When BaTiO3 (P4mm) is measured, the volume is 12.86 Å³/atom (diffraction). We ran PBEsol on tetragonal BaTiO3 and found that its cell volume per atom is 12.8 A^3/atom. In the lab, TiS (P63/mmc) shows a volume of 15.18 Å³/atom (diffraction). When TiS (P63/mmc) is calculated with PBEsol, the cell volume per atom is 14.3 A^3/atom. When Rb2ScAgBr6 (P4/mmm) (P4/mmm chemical order, 33% hetero-pairs) is calculated with PET-OMat-S+D3(BJ) (machine-learned potential), the cell volume per atom is 32.9 A^3/atom. We ran r2SCAN on MoAg (Cmmm) and found that its cell volume per atom is 16.2 A^3/atom. When BaCaTi2O6 (P4/mmm) is calculated with rigid-ion Morse (force field), the cell volume per atom is 12.1 A^3/atom. When Mn6In2CN (P4/mmm) ((001) biaxial strain, ε = -0.5%) is calculated with PBEsol, the cell volume per atom is 11.2 A^3/atom. We ran LDA on TiW2HfSi4 (Pmm2) ((001) biaxial strain, ε = -1.2%) and found that its cell volume per atom is 14.9 A^3/atom. We ran PET-MAD-S 1.6 (machine-learned potential) on Ga2AlAsSb2 (Imm2) ((001) biaxial strain, ε = -2%) and found that its cell volume per atom is 26.3 A^3/atom. We ran PET-OMat-S (machine-learned potential) on MnFe3B4 (Pm) and found that its cell volume per atom is 8.1 A^3/atom. When K3GaO3 (C2/m) is calculated with PBE, the cell volume per atom is 18.7 A^3/atom. We ran PBEsol on TaMoCN (P3m1) and found that its cell volume per atom is 10.5 A^3/atom. Experimentally, SnSb (Fm-3m) has a volume of 28.79 Å³/atom (diffraction). We ran MS2 on NaCl-type SnSb and found that its cell volume per atom is 28.0 A^3/atom. We ran PBE on Li5CdAg6Sn4 (Fmm2) (uniaxial strain ∥ [001]: -2%) and found that its cell volume per atom is 18.8 A^3/atom. When Tl2Li2SnS4 (Ibam) is calculated with MACE-MPA-0 (machine-learned potential), the cell volume per atom is 25.3 A^3/atom. We ran LDA on Ni2InSb (P21) and found that its cell volume per atom is 15.8 A^3/atom. We ran MACE-MPA-0 (machine-learned potential) on Fe2Ni2N (P4/mmm) ((001) biaxial strain, ε = +2.4%) and found that its cell volume per atom is 10.8 A^3/atom. When Zn2Ga3AlO8 (R-3m) is calculated with PBEsol, the cell volume per atom is 10.2 A^3/atom. We ran PBE on W5Ge3Si7 (Fmm2) (uniaxial strain ∥ [100]: -1%) and found that its cell volume per atom is 14.1 A^3/atom. In the lab, unstrained SiC (27-layer polytype, R3m) shows a volume of 10.34 Å³/atom (diffraction). When 27R-SiC ((0001) biaxial strain, ε = +1%) is calculated with PBEsol, the cell volume per atom is 10.5 A^3/atom. When CdHgSeTe (R3m) ((0001) biaxial strain, ε = +3%) is calculated with PBE, the cell volume per atom is 34.6 A^3/atom. As measured, VN (Fm-3m) has a volume of 8.77 Å³/atom (diffraction). We ran LDA on VN (Fm-3m) and found that its cell volume per atom is 8.3 A^3/atom. We ran LDA on La3Mg (Pm-3m) and found that its cell volume per atom is 31.9 A^3/atom. Measurements on BaMoP2O8 (C2/m) find a volume of 14.06 Å³/atom (diffraction). When BaMoP2O8 (P-3m1) is calculated with PET-OMat-S (machine-learned potential), the cell volume per atom is 15.2 A^3/atom. We ran PBE on Ti7Cr2Ni9 (P-3) and found that its cell volume per atom is 13.1 A^3/atom. We ran CHGNet 0.3.0 (machine-learned potential) on cubic antiperovskite Fe3ZnC ((001) biaxial strain, ε = -0.8%) and found that its cell volume per atom is 10.8 A^3/atom. When PbAl2TiO6 (I-42m) is calculated with MACE-MPA-0 (machine-learned potential), the cell volume per atom is 10.5 A^3/atom. When WTiO4 (Pmmm) ((100) biaxial strain, ε = +3%) is calculated with PBEsol, the cell volume per atom is 11.2 A^3/atom. When B2AlAsSb2 (P3m1) is calculated with PBEsol, the cell volume per atom is 19.6 A^3/atom. We ran MACE-MPA-0 (machine-learned potential) on ZnCdGaAl3O8 (R3m) ((0001) biaxial strain, ε = -1.5%) and found that its cell volume per atom is 10.3 A^3/atom. As measured, InAs (F-43m) has a volume of 27.79 Å³/atom (diffraction). When InAs (P4/mmm) is calculated with r2SCAN, the cell volume per atom is 23.6 A^3/atom. Experimentally, GdPt3 (Pm-3m) has a volume of 17.12 Å³/atom (diffraction). When GdPt3 (Pm-3m) is calculated with PET-OMat-S (machine-learned potential), the cell volume per atom is 17.9 A^3/atom. When In8P3As5 (Pm) (Pm chemical order, 33% hetero-pairs) is calculated with MACE-MPA-0 (machine-learned potential), the cell volume per atom is 28.5 A^3/atom.